magnesium peroxide [Fm-3m]
functional: PET-OMat-S (machine-learned potential)
mean atomic volume: 10.6 Å3/atom

ZrSi3O8 [Cmmm]
functional: PBEsol
mean atomic volume: 9.1 Å3/atom

fluorite-type CoSi2 [Fm-3m]
functional: LDA
mean atomic volume: 12.2 Å3/atom
expt.: volume 12.87 Å³/atom (diffraction)

ordered GaTe0.25Se0.5S0.25 [R3m], -0.75% uniaxial strain along [11-20]
functional: PET-MAD-S 1.6+D3(BJ) (machine-learned potential)
mean atomic volume: 24.8 Å3/atom

cadmium lead selenide (CdPbSe2) [P-6m2]
functional: r²SCAN+rVV10
mean atomic volume: 34.6 Å3/atom

CoNi2Si6 [Immm], +1% uniaxial strain along [100]
functional: GFN1-xTB (tight binding)
mean atomic volume: 14.4 Å3/atom

Pt-Ni-Cu compound PtNiCu2 [C2/m], at 1.5 GPa
functional: PET-OMat-S (machine-learned potential)
mean atomic volume: 12.5 Å3/atom

barium calcium titanium oxide (BaCa2Ti3O9) [Cmmm], at 6 GPa
functional: PBE
mean atomic volume: 11.8 Å3/atom

InBGe [P63/mmc]
functional: PET-OMAD-S (machine-learned potential)
mean atomic volume: 18.6 Å3/atom

hafnium niobium chromium nitride (HfNbCrN3) [P3m1], +2% uniaxial strain along [0001]
functional: PBEsol
mean atomic volume: 10.2 Å3/atom

TaSbSe5 [I4mm]
functional: MACE-MPA-0 (machine-learned potential)
mean atomic volume: 47.4 Å3/atom

tantalum vanadium selenide (Ta3VSe10) [Cm], +1% biaxial strain in the (001) plane
functional: PBE
mean atomic volume: 30.4 Å3/atom

ordered Zn0.5Hg0.5Se0.5Te0.5 [R3m]
functional: MACE-MPA-0 (machine-learned potential)
mean atomic volume: 30.2 Å3/atom

ordered Zn0.5Cd0.5B2H8 [Cmm2]
functional: r²SCAN+D3(BJ)
mean atomic volume: 8.4 Å3/atom

ordered Sn0.5Ge0.25Si0.25 [P-4m2], +0.5% biaxial strain in the (001) plane
functional: PBE+D3(BJ)
mean atomic volume: 28.4 Å3/atom

RbSi3VO9 [P-6c2]
functional: PBE+U
mean atomic volume: 13.9 Å3/atom

TaNb5N6 [C2/m]
functional: PBEsol
mean atomic volume: 10.5 Å3/atom

lithium iron platinum oxide (Li3Fe3PtO8) [R-3m]
functional: r2SCAN
remark: not the ground state
mean atomic volume: 9.9 Å3/atom

barium hafnium titanium oxide (Ba3HfTi2O9) [Cm], -1.5% biaxial strain in the (001) plane
functional: PBEsol
mean atomic volume: 12.9 Å3/atom

Zn6STe5 [Cm], +1% biaxial strain in the (010) plane
functional: Stillinger-Weber (force field)
mean atomic volume: 27.1 Å3/atom

2H-CdI2 [P-3m1]
functional: LDA
mean atomic volume: 33.6 Å3/atom
expt.: CdI2 (P3m1): volume 35.47 Å³/atom (diffraction)

ordered MgS0.5Se0.25Te0.25 [P3m1]
functional: MACE-MPA-0 (machine-learned potential)
mean atomic volume: 26.9 Å3/atom

SiO2 [P6222]
functional: BKS (force field)
mean atomic volume: 13.8 Å3/atom
expt.: volume 13.23 Å³/atom (diffraction)

tungsten [Im-3m]
functional: SevenNet-0 (machine-learned potential)
mean atomic volume: 16.2 Å3/atom
expt.: volume 15.85 Å³/atom (298 K, diffraction)